First-principles data

MACE-MPA-0 (machine-learned potential) predicts that gallium niobate (Pmc2₁) has a volume per atom of 12.8 Å^3/atom. In experiments on GaNbO4 (C2), the volume is 12.59 Å³/atom (diffraction).
PBE predicts that FeB-type manganese monoboride (Pnma) (+1% uniaxial strain along [100]) has a volume per atom of 8.4 Å^3/atom. In the lab, unstrained MnB (Pnma) shows a volume of 8.58 Å³/atom (diffraction).
GFN1-xTB (tight binding) predicts that rock-salt silver(I) chloride (+3% biaxial strain in the (110) plane) has a volume per atom of 22.0 Å^3/atom. Experimentally, unstrained AgCl (Fm-3m) has a volume of 21.33 Å³/atom (diffraction).
PBEsol gives CoCuGaSb (Pmc2₁) (+2% biaxial strain in the (001) plane) a volume per atom of 15.4 Å^3/atom.
MACE-MPA-0 (machine-learned potential) gives Co₅Ag₆Cu (P3m1) (-1.2% biaxial strain in the (10-10) plane) a volume per atom of 14.6 Å^3/atom.
PBE predicts that InGa2AlAs4 (R3m) (-3% uniaxial strain along [0001]) has a volume per atom of 24.7 Å^3/atom.
PET-OMat-S (machine-learned potential) predicts that Pt₂PdNiGe₄ (Pm) (-1.5% uniaxial strain along [001]) has a volume per atom of 16.0 Å^3/atom.
PET-OMat-S (machine-learned potential) predicts that ilmenite magnesium metatitanate has a volume per atom of 10.5 Å^3/atom. As measured, MgTiO3 (R-3) has a volume of 10.25 Å³/atom (diffraction).
MACE-MPA-0 (machine-learned potential) predicts that CuCr₄VS₈ (F4̄3m) (+1.5% biaxial strain in the (001) plane) (remark: not the ground state) has a volume per atom of 18.1 Å^3/atom.
PBE+D3 gives ordered CdSe₀.₅Te₀.₅ (P3m1) (-1.5% biaxial strain in the (0001) plane) a volume per atom of 31.1 Å^3/atom.
PET-MAD-S 1.6 (machine-learned potential) gives Sn3SeTe2 (C2/m) (+1.6% uniaxial strain along [010]) a volume per atom of 31.0 Å^3/atom.
PBE+D3(BJ) gives Na2FCl (P4/mmm) a volume per atom of 18.1 Å^3/atom.
MACE-MPA-0 (machine-learned potential) gives Ti3AlB (Pm-3m) a volume per atom of 15.1 Å^3/atom.
PBE gives Pd₃Ir (Pm3̄m) a volume per atom of 15.0 Å^3/atom.
PBEsol predicts that nickel arsenide (P6₃/mmc) (started as wurtzite) has a volume per atom of 16.5 Å^3/atom. When NiAs (P63/mmc) is measured, the volume is 14.07 Å³/atom (diffraction).
PBE+D3(BJ)+SOC gives ordered Cd₀.₅Hg₀.₅BrI (Pmm2) a volume per atom of 35.9 Å^3/atom.